Formula  Space group  measured  Method  Remark  Result
monoclinic ordered Sc0.5In0.5N  P2/m  -  SevenNet-l3i5 (machine-learned potential)  -  shear modulus (Hill average) 89.37 GPa; Young's modulus (Hill average) 229.8 GPa; Poisson's ratio (Hill average) 0.285
orthorhombic Bi2S2ICl  Pmn2_1  -  SevenNet-0+D3(BJ) (machine-learned potential)  -  shear modulus (Hill average) 8.26 GPa; Young's modulus (Hill average) 22.06 GPa; highest zone-centre vibration of the computed cell 269.2 cm⁻¹; energy of mixing from BiSCl and BiSI in the Pnma structure 9.301 meV/atom; Poisson's ratio (Hill average) 0.335
In3GaP4  P-43m  -  DFT (LDA)  -  shear modulus (Hill average) 37.97 GPa; Young's modulus (Hill average) 97.47 GPa; energy of mixing from InP and GaP in the F-43m structure 16.66 meV/atom; Poisson's ratio (Hill average) 0.283; Vickers hardness (empirical estimate) 5.734 GPa; longitudinal speed of sound in a polycrystal 5.144 km/s
In3PAsSb  P3m1  -  DFT (PBEsol)  -  shear modulus (Hill average) 24.60 GPa; Young's modulus (Hill average) 64.09 GPa; elastic constant C11 90.40 GPa; elastic constant C12 38.45 GPa; elastic constant C13 31.64 GPa; elastic constant C33 102.3 GPa
tetragonal KNa2AuO  P4/mmm  -  MACE-MPA-0 (machine-learned potential)  -  shear modulus (Hill average) 18.13 GPa; Young's modulus (Hill average) 45.72 GPa; highest zone-centre vibration of the computed cell 302.4 cm⁻¹
ZnO  F-43m  ZnO (P63mc): shear modulus 44.2 GPa, Young's modulus 119 GPa (ceramic, 298 K, 0.5% porosity), Poisson's ratio 0.345 (isotropic average of measured elastic constants)  SevenNet-l3i5 (machine-learned potential)  -  shear modulus (Hill average) 39.08 GPa; Young's modulus (Hill average) 107.0 GPa; elastic constant C11 161.0 GPa; elastic constant C12 123.3 GPa; elastic constant C44 63.38 GPa; Poisson's ratio (Hill average) 0.369
cubic TaFe  Pm-3m  Ta0.5Fe0.5 (alloy, R-3m): Young's modulus 271 GPa (nanoindentation)  PET-OMat-S (machine-learned potential)  -  shear modulus (Hill average) 59.69 GPa; Young's modulus (Hill average) 163.4 GPa; energy of mixing from Ta and Fe in the Im-3m structure -159.7 meV/atom; Poisson's ratio (Hill average) 0.369; longitudinal speed of sound in a polycrystal 4.580 km/s; transverse speed of sound in a polycrystal 2.089 km/s
monoclinic Ta3Nb3C2N4  Cm  -  MACE-MPA-0 (machine-learned potential)  -  shear modulus (Hill average) 153.4 GPa; Young's modulus (Hill average) 397.2 GPa; Poisson's ratio (Hill average) 0.294
monoclinic InGa4P3As2  Cm  -  PET-OMAD-S (machine-learned potential)  -  shear modulus (Hill average) 37.14 GPa; Young's modulus (Hill average) 94.57 GPa; Poisson's ratio (Hill average) 0.273; Vickers hardness (empirical estimate) 5.608 GPa; longitudinal speed of sound in a polycrystal 4.985 km/s; transverse speed of sound in a polycrystal 2.785 km/s
orthorhombic Pt10TlInAsP  Pmm2  -  PET-OMat-S (machine-learned potential)  -  shear modulus (Hill average) 51.30 GPa; Young's modulus (Hill average) 140.8 GPa; highest zone-centre vibration of the computed cell 305.0 cm⁻¹; energy of mixing from Pt10Tl2AsP and Pt10In2AsP in the Pmmm structure -0.478 meV/atom
rhombohedral MgCdZn2O4  R3m  -  PBE+D3  -  shear modulus (Hill average) 25.11 GPa; Young's modulus (Hill average) 69.93 GPa; elastic constant C11 152.9 GPa; elastic constant C12 80.53 GPa
Fe4Ni  Fmmm  -  PET-OMat-S (machine-learned potential)  -  shear modulus (Hill average) 58.86 GPa; Young's modulus (Hill average) 156.2 GPa
PdNi2  P-3m1  -  PET-OMat-S (machine-learned potential)  -  shear modulus (Hill average) 76.79 GPa; Young's modulus (Hill average) 202.6 GPa; elastic constant C11 303.2 GPa; elastic constant C12 139.2 GPa; elastic constant C13 115.9 GPa; elastic constant C33 332.9 GPa
ZrGeSi4N8  Pm  -  GFN1-xTB (tight binding)  -  shear modulus (Hill average) 48.81 GPa; Young's modulus (Hill average) 129.7 GPa; highest zone-centre vibration of the computed cell 995.9 cm⁻¹; Poisson's ratio (Hill average) 0.329; longitudinal speed of sound in a polycrystal 7.051 km/s; transverse speed of sound in a polycrystal 3.562 km/s
Cs2SnBr5Cl  I4mm  -  PET-OMat-S (machine-learned potential)  -  shear modulus (Hill average) 3.83 GPa; Young's modulus (Hill average) 9.90 GPa; highest zone-centre vibration of the computed cell 256.6 cm⁻¹; energy of mixing from Cs2SnCl6 and Cs2SnBr6 in the Fm-3m structure 1.619 meV/atom; Poisson's ratio (Hill average) 0.291; longitudinal speed of sound in a polycrystal 1.834 km/s
monoclinic GeSn4SiN8  Pm  -  PET-OMat-S (machine-learned potential)  -  shear modulus (Hill average) 39.45 GPa; Young's modulus (Hill average) 107.3 GPa; highest zone-centre vibration of the computed cell 884.1 cm⁻¹; energy of mixing from GeSi5N8 and GeSn5N8 in the Pm structure 36.30 meV/atom; Poisson's ratio (Hill average) 0.360; Vickers hardness (empirical estimate) 5.957 GPa
TiMo3C2N2  P-3m1  -  PET-OMAD-S (machine-learned potential)  -  shear modulus (Hill average) 195.1 GPa; Young's modulus (Hill average) 484.4 GPa; elastic constant C11 528.0 GPa; elastic constant C12 170.9 GPa; elastic constant C13 187.9 GPa; elastic constant C33 684.3 GPa
SnPb3S4  Pm-3m  -  DFT (LDA)  -  shear modulus (Hill average) 33.95 GPa; Young's modulus (Hill average) 86.86 GPa; Poisson's ratio (Hill average) 0.279; longitudinal speed of sound in a polycrystal 3.888 km/s; transverse speed of sound in a polycrystal 2.152 km/s; elastic Debye temperature 245.5 K
Ga4AlP4As  R3m  -  SevenNet-l3i5 (machine-learned potential)  -  shear modulus (Hill average) 37.71 GPa; Young's modulus (Hill average) 96.20 GPa; elastic constant C11 130.8 GPa; elastic constant C12 48.33 GPa; elastic constant C13 37.04 GPa; elastic constant C33 136.6 GPa
orthorhombic PbSi3Ge2Sn2  Fmm2  -  PET-OMAD-S (machine-learned potential)  -  shear modulus (Hill average) 26.48 GPa; Young's modulus (Hill average) 68.67 GPa; highest zone-centre vibration of the computed cell 426.3 cm⁻¹; energy of mixing from Si2GeSn and Pb2GeSn in the Pmm2 structure 43.35 meV/atom
monoclinic Mn2Fe3  C2/m  -  MEAM (force field)  -  shear modulus (Hill average) 43.93 GPa; Young's modulus (Hill average) 120.1 GPa; Poisson's ratio (Hill average) 0.367; longitudinal speed of sound in a polycrystal 5.220 km/s; transverse speed of sound in a polycrystal 2.396 km/s; elastic Debye temperature 350.7 K
monoclinic ordered Hg0.5Zn0.5S  Cm  -  DFT (PBEsol)  -  shear modulus (Hill average) 18.98 GPa; Young's modulus (Hill average) 52.23 GPa; Poisson's ratio (Hill average) 0.376
rhombohedral CdTiPAs  R3m  -  DFT (PBE)  -  shear modulus (Hill average) 11.38 GPa; Young's modulus (Hill average) 31.97 GPa; elastic constant C11 81.72 GPa; elastic constant C12 56.51 GPa
rhombohedral ordered In0.8Al0.2As  R3m  -  DFT (PBE)  doubtful  shear modulus (Hill average) 26.00 GPa; Young's modulus (Hill average) 66.74 GPa; elastic constant C11 89.32 GPa; elastic constant C12 36.09 GPa; elastic constant C13 27.56 GPa; elastic constant C33 101.1 GPa